Simulation summary

formula & symmetry & system & theory & result & observed \\
\hline
LaSe₂F & No. 6 & - & r2SCAN+rVV10 & Pugh ratio (K/G) 3.16; v_l 3.34 km/s; transverse sound velocity 1.58 km/s; Debye velocity 1.77 km/s; Debye temp. 180 K; amorphous limit of the lattice thermal conductivity 0.42 W/(m·K) & - \\
YIn2 & P6/mmm & - & r2SCAN meta-GGA & mean Bader basin volume V_Bader of Y 18.6 Å3; mean Bader basin volume V_Bader of In 28.4 Å3 & - \\
V4Mo4Cr & I4/mmm & - & r2SCAN meta-GGA & magnetic moment 0.00 μ_B/atom & - \\
monoclinic GeO2 & P21/c & - & r2SCAN meta-GGA & mean Bader effective charge Q_B of Ge 2.59 e; mean Bader effective charge Q_B of O -1.30 e & - \\
YbCrF₅ & No. 15 & - & r2SCAN+U & ρλ figure of merit along the worst transport axis 454 ×10⁻¹⁶ Ω m² & - \\
α-Li₃BN₂ & - & - & r2SCAN meta-GGA & mean Bader basin volume V_Bader of Li 3.2 Å3; mean Bader basin volume V_Bader of B 3.1 Å3; mean Bader basin volume V_Bader of N 21.4 Å3 & - \\
K₂Pt(CO₃)₂ & No. 12 & - & r2SCAN meta-GGA & potassium electric field gradient (V_zz) 0.62 ×10²¹ V/m²; electric field gradient asymmetry η at the potassium nucleus 0.21; magnitude of e²qQ/h at the K site 0.902 MHz; highest zero-field quadrupole resonance frequency of the K nuclei 0.454 MHz; carbon electric field gradient (V_zz) 2.92 ×10²¹ V/m²; electric field gradient asymmetry η at the carbon nucleus 0.45 & - \\
Ni4Pd5Pt2 & C2/m & - & r2SCAN meta-GGA & total DOS at the Fermi energy calculated with SOC 0.82 per eV per atom & - \\
Y₆ZnTe₂ & No. 62 & - & r2SCAN+rVV10 & E_form -0.81 eV/atom & - \\
Li₂TeCl₆ & No. 162 & - & r2SCAN+rVV10 & volume per atom 23.0 Å^3/atom & - \\
BaSr₂MnO₅ & No. 140 & - & HSE06 hybrid DFT & calculated smallest direct band-gap energy E_g,dir 2.77 eV & - \\
Na₂SrGeS₄ & No. 161 & - & r2SCAN meta-GGA & volume per atom 23.4 Å^3/atom & volume 23.15 Å³/atom (296 K, diffraction) \\
Ti₄Sb & No. 74 & - & r2SCAN meta-GGA & antimony electric field gradient (V_zz) -7.12 ×10²¹ V/m²; electric field gradient asymmetry η at the antimony nucleus 0.86; magnitude of e²qQ/h at the Sb site 93.4 MHz; highest zero-field quadrupole resonance frequency of the Sb nuclei 25.3 MHz & - \\
YMg₅Ni₂ & No. 71 & - & r2SCAN meta-GGA & intensity reflection coefficient at 450 nm 69 %; intensity reflection coefficient at 550 nm 66 %; intensity reflection coefficient at 633 nm 64 %; intensity reflection coefficient at 650 nm 64 % & - \\
Mg₅GaSn₆ & No. 65 & Sn-119 Mossbauer data & r2SCAN meta-GGA & mean isomer shift δ with respect to CaSnO₃ or SnO₂ 2.49 mm/s & - \\
PaSiO₄ & No. 141 & - & r2SCAN meta-GGA & maximum local spin magnetic moment μ_spin within a sphere 0.82 μB & - \\